Crystal & Space group & Case & expt. & Theory & Remark & Calculated band gap [eV] \\
\hline
GaNiRuZn & F$\bar{4}$3m, No. 216 & - & - & PBEsol+DMFT & - & 0.00 \\
cubic LaFeO3 & Pm-3m & - & - & LDA (VWN) & - & 0.00 \\
Au$_{3}$Se$_{4}$V & P$\bar{4}$3m, No. 215 & (110) in-plane biaxial strain of +1.5%, no out-of-plane cell relaxation & - & TASK & - & 0.62 \\
AlB$_{2}$N$_{3}$ & Cmc2$_{1}$, No. 36 & (001) in-plane biaxial strain of +3%, no out-of-plane cell relaxation & - & B3LYP & - & 6.19 \\
I$_{6}$Na$_{2}$Pt & R$\bar{3}$, No. 148 & -3% [11$\bar{2}$0] uniaxial strain & - & HSE06+D3(BJ) & - & 1.64 \\
N$_{2}$O$_{2}$S$_{3}$ & C2/c, No. 15 & pressure: 4 GPa & - & r2SCAN+D3(BJ) & - & 1.28 \\
La$_{2}$O$_{6}$PbSn & R$\bar{3}$, No. 148 & - & - & PBEsol & - & 2.34 \\
SnTa$_{2}$ & I4/mmm, No. 139 & - & - & rSCAN & - & 0.00 \\
Ag4C2S5O & P1 & - & - & HSEsol & - & 1.43 \\
S$_{2}$Se$_{2}$TeZn$_{5}$ & Imm2, No. 44 & - & - & HSE06 & - & 2.11 \\
B$_{2}$CTe & I$\bar{4}$2d, No. 122 & - & - & HLE16 & - & 0.72 \\
double perovskite La$_{2}$LiO$_{6}$Ru & - & - & - & HSE06 & not the ground state & 2.29 \\
Ag$_{2}$GeHgSe$_{3}$Te & Cm, No. 8 & - & - & HISS & - & 0.79 \\
ordered W$_{0.375}$Mo$_{0.625}$ & Im$\bar{3}$m, No. 229 & - & - & HSE06 & - & 0.00 \\
Ga$_{4}$InMgS$_{8}$ & F$\bar{4}$3m, No. 216 & -3% [111] uniaxial strain & - & r²SCAN & - & 0.00 \\
AgAl$_{6}$Ti & P4/mmm, No. 123 & - & - & HSE06 & - & 0.00 \\
hcp Hf & - & (10$\bar{1}$0) in-plane biaxial strain of +1%, no out-of-plane cell relaxation & unstrained Hf (P63/mmc): band gap 0 eV (a metal, no gap) & HSEsol & - & 0.00 \\
AlAuCuZr & F$\bar{4}$3m, No. 216 & - & - & r²SCAN & - & 0.00 \\
Li$_{2}$Nb$_{5}$O$_{16}$Ta & P1, No. 1 & - & - & r2SCANh & - & 4.21 \\
In$_{2}$N$_{4}$ScY & R$\bar{3}$m, No. 166 & - & - & LAK & - & 2.59 \\
Al$_{6}$As$_{4}$InSb$_{3}$ & C2/m, No. 12 & pressure: 8 GPa & - & LDA & - & 0.00 \\
InY$_{2}$ & P6$_{3}$/mmc, No. 194 & -1.2% [1$\bar{1}$00] uniaxial strain & - & LDA & - & 0.00 \\
As$_{2}$BeK$_{3}$Rb & R3m, No. 160 & keeping the K$_{3}$RbBeP$_{2}$ lattice & - & r²SCAN & - & 1.47 \\
vacancy-ordered double perovskite Br$_{6}$Cs$_{2}$Sn & Fm$\bar{3}$m, No. 225 & - & - & evGW0@r2SCAN & - & 3.98 \\